Calculated properties

| Formula | Space group | Case | Theory | Result | experiment |
|---|---|---|---|---|---|
| SrBi2O6 | P-31m | - | an independent-particle absorption spectrum (r2SCAN, shifted to HSE06's gap) | computed optical absorption edge minus bandgap 0.30 eV | - |
| Ag2CdSiTe4 | I-42m | - | an independent-particle absorption spectrum (r2SCAN, shifted to HSE06's gap) | computed optical absorption edge minus bandgap 0.09 eV; birefringence Δn at 589 nm 0.087; n(589 nm) 3.46 | - |
| AgBiW2O8 | C2/m | gap: own, wavelength: 589, thickness: 500 | r²SCAN | computed optical absorption edge minus bandgap 0.10 eV; computed Kane parameter Ep for the transition across the lowest direct bandgap 0.20 eV; n(589 nm) 2.36; birefringence Δn at 589 nm 0.130 | - |
| Sn2O3 | R-3 | - | an independent-particle absorption spectrum (r2SCAN, shifted to HSE06's gap) | computed optical absorption edge minus bandgap 0.03 eV; birefringence Δn at 589 nm 0.051; n(589 nm) 2.02 | - |
| pyrochlore Y2Ti2O7 | Fd-3m | gap: HSE06, wavelength: 589, thickness: 500 | an independent-particle absorption spectrum (r2SCAN, shifted to HSE06's gap) | computed optical absorption edge minus bandgap 0.02 eV; n(589 nm) 2.24; birefringence Δn at 589 nm 0.000 | refractive index 2.34 (quoted bulk value) |
| CaFe2O4-type SrY2O4 | - | - | an independent-particle absorption spectrum (r2SCAN, shifted to HSE06's gap) | computed optical absorption edge minus bandgap 0.66 eV; birefringence Δn at 589 nm 0.036; n(589 nm) 1.94 | - |
| Mg3Te2Se | Cmc21 | - | an independent-particle absorption spectrum (r2SCAN, shifted to HSE06's gap) | computed optical absorption edge minus bandgap 0.06 eV; birefringence Δn at 589 nm 0.026; n(589 nm) 2.35 | - |
| Ba3SiO5 | I4/mcm | gap: HSE06, wavelength: 589, thickness: 500 | an independent-particle absorption spectrum (r2SCAN, shifted to HSE06's gap) | computed optical absorption edge minus bandgap 0.51 eV; n(589 nm) 1.87; birefringence Δn at 589 nm 0.009 | - |